Simulation summary

| Crystal | Space group | Case | experimental value | Functional | Volume [Å³ per atom] |
|---|---|---|---|---|---|
| SrMg2N2 | P4mm, no. 99 | -0.5% uniaxial strain along [100] | - | AM05 | 16.4 |
| Al4C3 | R-3m, no. 166 | - | volume = 11.42 Å³/atom (diffraction) | PBE+D3(BJ) | 10.3 |
| Si3P4 | P6_3/m, no. 176 | at 0.5 GPa | - | PBE+D3 | 21.5 |
| Sc2BN3 | P6_3mc, no. 186 | - | - | PBEsol | 11.6 |
| LuRe6Sn6 | P6/mmm, no. 191 | - | - | PBEsol | 18.4 |
| In2GaAlAs4 | Pm, no. 6 | - | - | SevenNet-l3i5 (machine-learned potential) | 26.6 |
| HfZrTi2O8 | Cmm2 | +1% uniaxial strain along [100] | - | AM05 | 11.5 |
| Li2ZrMoO4 | P-6m2 | -3% biaxial strain in the (0001) plane | - | PBEsol | 9.4 |